FeCo2Sn3 (No. 51)
functional: r²SCAN
V/N: 17.5 Å^3/atom

PbBi2Nb2O9 (Cmc21)
functional: r²SCAN
V/N: 14.1 Å^3/atom
expt.: volume = 13.79 Å³/atom (diffraction)

LiSiSe2 (No. 2)
functional: r²SCAN
V/N: 22.7 Å^3/atom

TaNiSi (No. 62)
functional: r²SCAN
V/N: 13.2 Å^3/atom

ZnInAsTe (R3m)
functional: r²SCAN
V/N: 28.6 Å^3/atom

rock salt YBi (No. 225)
functional: r2SCAN+rVV10
V/N: 31.1 Å^3/atom

Sc2ZrTe4 (No. 12)
functional: r2SCAN+rVV10
V/N: 28.2 Å^3/atom

Cr3FeAs4 (Pm), no spin
functional: r²SCAN
V/N: 13.8 Å^3/atom

La2(CN2)3 (No. 15)
functional: r²SCAN
V/N: 14.1 Å^3/atom

orthorhombic LaScO3 (Pnma)
functional: r²SCAN
V/N: 13.3 Å^3/atom
expt.: volume = 13.31 Å³/atom (diffraction)

Zr5N2 (No. 15)
functional: r²SCAN
V/N: 17.3 Å^3/atom

Mg2NiO3 (No. 71)
functional: r2SCAN+rVV10
V/N: 9.1 Å^3/atom

Nb5Al2C3 (No. 166)
functional: r²SCAN
V/N: 13.9 Å^3/atom

VGe (No. 198)
functional: r²SCAN
V/N: 14.2 Å^3/atom

Ti4ZnGa3 (Fmmm)
functional: r²SCAN
V/N: 15.4 Å^3/atom

Cu5Au (No. 65)
functional: r²SCAN
V/N: 12.5 Å^3/atom